Simulation summary

monoclinic W2As3 (space group C2/m, no. 12)
functional: PBE
lattice constant a: 13.48 Å
lattice constant b: 3.308 Å
lattice constant c: 9.687 Å
density: 11.09 g/cm³
mean distance to the nearest neighbour: 2.541 Å
β of the conventional cell: 124.8 °
experiment: a = 13.322, b = 3.277, c = 9.593 Å (295 K, powder XRD, on the paper's own axes)

monoclinic CoCuTe3 (space group C2/m, no. 12), -1% biaxial strain in the (001) plane
functional: rev-vdW-DF2
lattice constant a: 6.641 Å
lattice constant b: 3.839 Å
lattice constant c: 17.28 Å
density: 7.683 g/cm³
mean distance to the nearest neighbour: 2.571 Å
shortest distance from Co to its first shell of neighbours: 2.337 Å

cubic K2Fe2O3 (space group I2_13, no. 199)
functional: PBE+U
lattice constant a: 8.380 Å

H12CrN4Cl2I (space group C2/m)
functional: PBEsol
lattice constant a: 9.124 Å
lattice constant b: 7.987 Å
lattice constant c: 7.727 Å
density: 2.047 g/cm³
mean distance to the nearest neighbour: 1.290 Å
β of the conventional cell: 113.6 °
experiment: a = 9.877, b = 8.497, c = 6.047 Å (crystal structure refinement, on the paper's own axes)

orthorhombic ordered LiGdSi0.5Ge0.5 (space group Pmmn, no. 59)
functional: PBE+U
lattice constant a: 4.435 Å
lattice constant b: 14.47 Å
lattice constant c: 7.676 Å

tetragonal MnCo7 (space group P4/mmm, no. 123), +1.2% biaxial strain in the (001) plane
functional: PBEsol
lattice constant a: 3.510 Å
lattice constant c: 6.839 Å
density: 9.215 g/cm³
mean distance to the nearest neighbour: 2.448 Å
shortest distance from Co to its first shell of neighbours: 2.446 Å
longest distance from Co to its first shell of neighbours: 2.482 Å

1T-SnSe2
functional: PBE+D3(BJ)
lattice constant a: 3.842 Å
lattice constant c: 6.008 Å
density: 5.982 g/cm³
mean distance to the nearest neighbour: 2.731 Å
shortest distance from Sn to its first shell of neighbours: 2.731 Å
longest distance from Sn to its first shell of neighbours: 2.731 Å
experiment: a = 3.81, c = 6.14 Å (single crystal), density 6.01 g/cm³ (trigonal)

tetragonal ordered CdS0.25Se0.25Te0.5 (space group P-42m, no. 111)
functional: r²SCAN
lattice constant a: 6.297 Å
lattice constant c: 6.256 Å
density: 5.461 g/cm³
mean distance to the nearest neighbour: 2.658 Å

monoclinic NiCu (space group C2/m, no. 12), +2.4% uniaxial strain along [010]
functional: LDA
lattice constant a: 8.107 Å
lattice constant b: 2.513 Å
lattice constant c: 4.210 Å
density: 9.647 g/cm³
mean distance to the nearest neighbour: 2.418 Å
shortest distance from Ni to its first shell of neighbours: 2.405 Å

orthorhombic CrO2 (space group Pnma, no. 62), no spin
functional: PBEsol
lattice constant a: 9.197 Å
lattice constant b: 2.655 Å
lattice constant c: 4.761 Å
density: 4.798 g/cm³
mean distance to the nearest neighbour: 1.817 Å
experiment: CrO2 (P42/mnm): density 4.9 g/cm³

tetragonal SrFeCO2 (space group P4/mmm, no. 123), spins ferromagnetic
functional: PBE
lattice constant a: 4.046 Å
lattice constant c: 3.638 Å
density: 5.226 g/cm³
mean distance to the nearest neighbour: 2.081 Å

orthorhombic WMoRhCo (space group Pmmm, no. 47), at 7.5 GPa
functional: PBE
lattice constant a: 3.811 Å
lattice constant b: 3.786 Å
lattice constant c: 3.777 Å
density: 13.45 g/cm³
mean distance to the nearest neighbour: 2.674 Å
mean distance from the W site to its 12 nearest neighbours: 2.681 Å

monoclinic Ti4VCrC4 (space group C2/m, no. 12), -2.4% biaxial strain in the (001) plane
functional: LDA
lattice constant a: 14.25 Å
lattice constant b: 2.893 Å
lattice constant c: 5.004 Å
density: 5.551 g/cm³
mean distance to the nearest neighbour: 2.025 Å
shortest distance from C to its first shell of neighbours: 2.021 Å

trigonal ScGe2SbTe5 (space group P3m1, no. 156)
functional: rev-vdW-DF2
lattice constant a: 4.214 Å
lattice constant c: 17.07 Å
density: 6.012 g/cm³
mean distance to the nearest neighbour: 2.931 Å

orthorhombic DyVSb3 (space group Pbcm, no. 57)
functional: PBE
lattice constant a: 12.79 Å
lattice constant b: 6.271 Å
lattice constant c: 5.996 Å

orthorhombic NbWMo2Se8 (space group Imm2, no. 44)
functional: PBE+D3(BJ)
lattice constant a: 3.318 Å
lattice constant b: 25.23 Å
lattice constant c: 5.745 Å
density: 7.598 g/cm³
mean distance to the nearest neighbour: 2.538 Å
shortest distance from Se to its first shell of neighbours: 2.532 Å

trigonal Ge3N4 (space group P31c, no. 159)
functional: PBEsol
lattice constant a: 8.228 Å
lattice constant c: 5.950 Å
density: 5.215 g/cm³
mean distance to the nearest neighbour: 1.835 Å
shortest distance from Ge to its first shell of neighbours: 1.828 Å
longest distance from Ge to its first shell of neighbours: 1.852 Å
experiment: a = 8.196, c = 5.93 Å (α), density 5.25 g/cm³ (α)

tetragonal Ge2HfSiO6 (space group I4mm, no. 107), at 6 GPa
functional: PBEsol
lattice constant a: 5.354 Å
lattice constant c: 7.582 Å
density: 6.844 g/cm³
mean distance to the nearest neighbour: 1.885 Å
mean distance from the Si site to its 5 nearest neighbours: 1.765 Å

orthorhombic Ru7Pt3 (space group Amm2, no. 38), -1.2% uniaxial strain along [001]
functional: PBEsol
lattice constant a: 4.327 Å
lattice constant b: 2.727 Å
lattice constant c: 23.29 Å
density: 15.62 g/cm³
mean distance to the nearest neighbour: 2.652 Å
shortest distance from Pt to its first shell of neighbours: 2.659 Å

tetragonal HoInV2O8 (space group P4/nnc, no. 126)
functional: PBE+U
lattice constant a: 5.388 Å
lattice constant c: 9.604 Å

cubic WNb (space group Pm-3m, no. 221), at 4 GPa
functional: PBE
lattice constant a: 3.221 Å
density: 13.75 g/cm³
mean distance to the nearest neighbour: 2.790 Å
shortest distance from Nb to its first shell of neighbours: 2.790 Å
longest distance from Nb to its first shell of neighbours: 2.790 Å
change in volume: -1.654 %

trigonal Sn2GeSe6 (space group P-31m, no. 162)
functional: PBE+D3(BJ)
lattice constant a: 6.517 Å
lattice constant c: 6.031 Å
density: 5.868 g/cm³
mean distance to the nearest neighbour: 2.625 Å
shortest distance from Se to its first shell of neighbours: 2.598 Å
longest distance from Se to its first shell of neighbours: 2.718 Å

orthorhombic ordered InP0.5Sb0.5 (space group Pmm2, no. 25)
functional: PBE
lattice constant a: 4.454 Å
lattice constant b: 4.455 Å
lattice constant c: 25.12 Å
density: 5.095 g/cm³
mean distance to the nearest neighbour: 2.692 Å

PtSe2, sheet
functional: PBE
lattice constant a: 3.745 Å
mean distance to the nearest neighbour: 2.529 Å
height between the outermost atoms: 2.623 Å

tetragonal ordered Ga0.5Al0.5Sb (space group P-4m2, no. 115), at 1 GPa
functional: PBE
lattice constant a: 4.375 Å
lattice constant c: 6.173 Å
density: 4.782 g/cm³
mean distance to the nearest neighbour: 2.676 Å
shortest distance from Ga to its first shell of neighbours: 2.676 Å
longest distance from Ga to its first shell of neighbours: 2.676 Å

alpha-Si3N4 (space group P31c), +1% biaxial strain in the (0001) plane
functional: PBEsol
lattice constant a: 7.851 Å
lattice constant c: 5.603 Å
density: 3.115 g/cm³
mean distance to the nearest neighbour: 1.738 Å
shortest distance from Si to its first shell of neighbours: 1.731 Å
longest distance from Si to its first shell of neighbours: 1.758 Å
experiment: unstrained Si3N4 (α, P31c): a = 7.759, c = 5.613 Å, density 3.19 g/cm³ (powder, X-ray density, X-ray diffraction)

trigonal VMoN2 (space group P-3m1, no. 164)
functional: PBEsol
lattice constant a: 2.780 Å
lattice constant c: 5.443 Å
density: 7.974 g/cm³
mean distance to the nearest neighbour: 2.079 Å
shortest distance from V to its first shell of neighbours: 2.053 Å
longest distance from V to its first shell of neighbours: 2.053 Å

WMo2ReS8 (space group Pmm2)
functional: rev-vdW-DF2
lattice constant a: 3.155 Å
lattice constant b: 12.33 Å
lattice constant c: 5.490 Å
density: 6.362 g/cm³
mean distance to the nearest neighbour: 2.403 Å
shortest distance from W to its first shell of neighbours: 2.410 Å

monoclinic CoPt3Ni2 (space group C2/m, no. 12)
functional: PBEsol
lattice constant a: 8.551 Å
lattice constant b: 2.674 Å
lattice constant c: 7.478 Å
density: 16.18 g/cm³
mean distance to the nearest neighbour: 2.598 Å
β of the conventional cell: 113.9 °

monoclinic ordered Ge0.25Si0.75O2 (space group P2/m, no. 10), +2% biaxial strain in the (001) plane
functional: PBEsol
lattice constant a: 4.332 Å
lattice constant b: 2.789 Å
lattice constant c: 8.362 Å
density: 4.682 g/cm³
mean distance to the nearest neighbour: 1.810 Å
shortest distance from Ge to its first shell of neighbours: 1.860 Å

tetragonal Fe2CoNi (space group P4/mmm, no. 123)
functional: PBEsol
lattice constant a: 2.884 Å
lattice constant c: 15.83 Å
density: 8.673 g/cm³
mean distance to the nearest neighbour: 2.426 Å
shortest distance from Fe to its first shell of neighbours: 2.413 Å
longest distance from Fe to its first shell of neighbours: 2.884 Å

trigonal Ti3Mo3Al2C4 (space group P-3m1, no. 164), at 12 GPa
functional: r²SCAN
lattice constant a: 3.008 Å
lattice constant c: 18.16 Å
density: 6.225 g/cm³
mean distance to the nearest neighbour: 2.191 Å
shortest distance from Al to its first shell of neighbours: 2.740 Å
longest distance from Al to its first shell of neighbours: 3.008 Å